SevenNet-0 (machine-learned potential) predicts that β-ErH2 (Fm-3m) (+1% biaxial strain in the (110) plane) has a V/N of 11 Å^3/atom. Measurements on unstrained ErH2 (Fm-3m) find a volume of 11.20 Å³/atom (diffraction).
DFT-r2SCAN predicts that PtCo5Mo2 (Amm2) has a V/N of 12 Å^3/atom.
MACE-MPA-0 (machine-learned potential) predicts that NiMoAs (P-62m) has a ΔEf of -0.2 eV per atom.
r²SCAN-L gives Hf2MgC (P63/mmc) a V/N of 18 Å^3/atom.
DFT-r2SCAN gives RhKF6 (R-3) a ΔEf of -2.0 eV per atom.
PET-OMat-S (machine-learned potential) gives Ga5PtZr3 (P-62m) a shear modulus (VRH average) of 42.95 GPa, a VRH-averaged elastic modulus E of 114.4 GPa, an elastic tensor component C11 of 147.1 GPa, an elastic tensor component C12 of 97.83 GPa, an elastic tensor component C13 of 88.97 GPa and an elastic tensor component C33 of 179.3 GPa.
MACE-MPA-0 (machine-learned potential) gives Ga2La3 (I4/mmm) (remark: doubtful: it relaxed to a cell whose proportions differ from the given one's by over 8%) an elastic tensor component C44 of 24.94 GPa, a ν_VRH of 0.320, a polycrystalline longitudinal sound velocity of 3.217 km/s, a polycrystalline transverse sound velocity of 1.655 km/s and an elastic Debye temperature θD of 179.8 K.
evGW@r²SCAN gives YLiSe2 (P4/mmm) a calculated minimum direct band gap of 1.822 eV.
r²SCAN+D4 predicts that MgBa3O4 (R-3c) has an electron effective mass m* of 0.55 m0.
HISS gives PbSiP2 (I-42d) (on the lattice of CdSiP2) a N(E) within ~0.2 eV of EF of 0.184 states/eV per atom.
DFT-r2SCAN gives Li3NbO4 (I4/mmm) (+1.5% biaxial strain in the (110) plane) (remark: without LO-TO splitting) a highest phonon wavenumber at q = 0 (without LO–TO splitting) of 693 cm-1.
DFT-r2SCAN predicts that ZnNbSc2 (P4/mmm) ((100) in-plane biaxial strain of -1.2%) has a V/N of 19 Å^3/atom.
DFT-PBEsol predicts that PbZnAg2S4 (I-4) has a ΔEf of -0.3 eV per atom.
DFT-r2SCAN predicts that BaPb2O3 (Immm) has a V/N of 19 Å^3/atom.
DFT-PBEsol gives Tl2O6BrCl (R3m) a V/N of 17 Å^3/atom.
DFT-PBEsol gives stannite SnCdAg2Se4 ((110) plane strained biaxially by +4.5%, remaining dimensions unchanged) a lowest ω_opt(Γ) (< 0 if imaginary) of 35.04 cm-1.
SevenNet-0 (machine-learned potential) gives NiIrV (P63/mmc) a V/N of 13 Å^3/atom.
BEEF-vdW predicts that PbLi3 (Fm-3m) (pressurized to 3 GPa) (remark: doubtful: the result may have an error that comes from the set-up or the analysis; without LO-TO splitting) has a highest phonon wavenumber at q = 0 (without LO–TO splitting) of 425 cm-1.
DFT-r2SCAN gives CuNiZr4 (I422) a ΔEf of -0.2 eV per atom.
DFT-PBEsol predicts that Rh3Sb (P63/mmc) has an elastic tensor component C33 of 400.9 GPa, an elastic tensor component C44 of 42.31 GPa, a ν_VRH of 0.358, a polycrystalline longitudinal sound velocity of 5.259 km/s, a polycrystalline transverse sound velocity of 2.470 km/s and an elastic Debye temperature θD of 336.3 K.
PET-OMAD-S (machine-learned potential) predicts that Y3N (R-3c) has a V/N of 23 Å^3/atom.
SevenNet-l3i5 (machine-learned potential) gives SrIrZn2 (R3m) a lowest ω_opt(Γ) (< 0 if imaginary) of 58.57 cm-1.
PET-OMat-S (machine-learned potential) predicts that CdAg2SiSeTe3 (Cm) has a ΔEf of -0.2 eV per atom.
HISS+SOC predicts that Mg2RhAl3 (P63/mmc) has a calculated bandgap energy of 0.0 eV.